GGA-PBEsol gives tetragonal Nb2Co2GaBi [I-42d] an atomic volume of 17 Å^3/atom. DFT-LDA gives tetragonal Sr2CuPd3P4 [P-4m2] ((001) plane strained biaxially by +3%) (remark: doubtful) a DOS within ~0.2 eV of E_F of 0.416 states/eV per atom. PET-OMat-S (machine-learned potential) gives orthorhombic BaCuZn2 [Cmcm] (uniaxially strained by +0.75% along [100]) an atomic volume of 23 Å^3/atom. r²SCAN predicts that LuVO3 perovskite (at 15 gigapascals) has a lattice constant a of 5.564 Å, a cell length b of 7.307 Å, a lattice constant c of 5.052 Å, a volumetric mass density of 8.857 g/cc, an average nearest-neighbor distance ⟨d_NN⟩ of 1.988 Å and a smallest first-neighbour distance of lutetium of 2.142 Å. Measurements on LuVO3 (Pnma) find a = 5.561 Å (quoted experimental value, on the paper's own axes).